DFT results

At the PBE level, the chalcostibite copper antimony disulphide(100) surface (9.2 Å thin film) shows a theoretical Eg of 0.36 eV. As measured, bulk CuSbS2 (Pnma) has a band gap of 1.5 eV (approximate).
At the revPBE level, SnGe3S4 (Pm) shows a theoretical Eg of 0.93 eV. Experiment gives Ge0.75Sn0.25S (Pnma) a band gap of 1.4 eV (nanostructure, diffuse reflectance).
At the PBE+D3(BJ) level, the rock-salt cadmium(II) oxide(001) surface (16.5 Å thin film) shows a theoretical Eg of 0.00 eV. In the lab, CdO (Fm-3m) shows an optical gap of 2.29 eV (polycrystal, direct, Burstein-shifted, electron concentration 0.9 to 1.6e20 cm-3, photocurrent quantum yield spectra).
At the PBEsol level, the monoclinic hafnium dioxide(001) surface (P21/c) (7.8 Å thin film) shows a theoretical Eg of 4.14 eV. In experiments on bulk HfO2 (monoclinic, P21/c), the band gap is 5.8 eV.
According to PBE0@PBE, an isolated sheet of CdI2-type germanium(II) iodide (thickness of 2 layers) has a theoretical Eg of 3.41 eV. In experiments on bulk GeI2 (P-3m1), the band gap is 2.59 eV (optical measurement).
According to PBE, the (11-20) surface of InAlO3 (R3m) (6.6 Å film) has a theoretical Eg of 1.57 eV.
At the PBEsol level, silver lanthanum double tungstate (C2/m) shows a theoretical Eg of 2.77 eV.
According to LDA, rock-salt scandium monoantimonide (Fm-3m) has a theoretical Eg of 0.00 eV.
According to PBE, the (110) surface of ScVAl2 (Pmmm) (4.6 Å film) has a theoretical Eg of 0.00 eV.
According to PBEsol, BAl3P4 (Cc) has a theoretical Eg of 0.95 eV.
At the RPBE level, the (11-20) surface of CuPt-ordered InGaAs2 (R3m) (8.3 Å film) shows a theoretical Eg of 1.23 eV. Experimentally, Ga0.5In0.5As (alloy) has a band gap of 0.8 eV (polycrystal, 100 K, direct, n = 5e16 to 2.5e18 cm-3, photoconductivity).
According to GW (G0W0 from PBE), Al3GaAs4 (P-43m) has a theoretical Eg of 1.83 eV. In experiments on Ga0.25Al0.75As (alloy, F-43m), the band gap is 2.0 eV (300 K, indirect, Schottky barrier photoresponse).